Simulation summary

monoclinic ZnSiO3 in Cm was studied in SevenNet-l3i5 (machine-learned potential), where its formation enthalpy equals -2.0 eV/atom. In the lab, ZnSiO3 (phase not stated) shows a formation enthalpy of -1232 kJ/mol (298 K). rhombohedral BiAlO3 in R3c (-1% biaxial strain in the (0001) plane) was studied in DFT-PBEsol, where its calculated E_g^dir equals 2.909 eV. A two-dimensional (2D) nanosheet of GeS (in the unit cell of GeSe) was studied in WC, where its CBM depth below vacuum equals 3.6 eV. Within DFT-PBE, rhombohedral Mn2PCl in R-3m (at a pressure of 4.5 GPa) is found to have a cell volume per atom of 17 Å³/atom. trigonal Hg3SSeTe in P3m1 was studied in Stillinger-Weber (force field) (remark: without LO-TO splitting), where its highest phonon wavenumber at q = 0 (without LO–TO splitting) equals 330 1/cm. h-ScN in P63/mmc was studied in GW (G0W0 from PBE), where its calculated E_g^dir equals 2.231 eV. In experiments on ScN (rock-salt, Fm-3m), the smallest direct gap is 2.1 eV. Within DFT-PBE, cubic SrZrO3 in Pm-3m is found to have a min. optical phonon freq. at Γ (imag. as negative) of -68.36 1/cm. La4CuAlO8 in C2/m (-1.2% biaxial strain in the (010) plane) was studied in PBE+U (remark: doubtful), where its hole effective mass (harmonic mean over directions) equals 1.998 m_0. Within DFT-PBE, trigonal Hf5NbC3N3 in P3m1 is found to have an electronic DOS in a window of about ±0.4 eV centered on the Fermi energy of 0.256 states/eV per atom. rock-salt MgS in Fm-3m was studied in revPBE, where its cell volume per atom equals 19 Å³/atom. In experiments on it, the volume is 17.61 Å³/atom (diffraction). monoclinic BaC2 in C2/c was studied in WC, where its structural energy difference relative to the I4/mmm form equals -8.11 meV per atom. Within DFT-PBE, tetragonal LuNbO4 in P-4m2 (in the unit cell of ScNbO4) is found to have a hole effective mass (harmonic mean over directions) of 1.335 m_0. Within GFN1-xTB (tight binding), SC16 GaAs is found to have a cell volume per atom of 22 Å³/atom. Experimentally, GaAs (F-43m) has a volume of 22.59 Å³/atom (diffraction). Within GFN1-xTB (tight binding), orthorhombic GaB7N4As4 in Pmm2 (remark: without LO-TO splitting) is found to have a highest phonon wavenumber at q = 0 (without LO–TO splitting) of 1233 1/cm. Within DFT-PBEsol, orthorhombic RuCoNi2Al5 in Pmm2 (at a pressure of 16 GPa) (remark: doubtful) is found to have a maximum atom-resolved spin moment of 0.513 μ_B. Within DFT-r2SCAN, trigonal Al2BN3 in P3m1 is found to have a cell parameter a of 2.950 Å, a unit-cell parameter c of 14.29 Å, a crystallographic density D_x of 3.293 g/cm3, an average nearest-neighbor distance of 1.719 Å, a minimum first-shell coordination distance d_min of N of 1.516 Å and a d_max from N to its first coordination shell of 1.891 Å.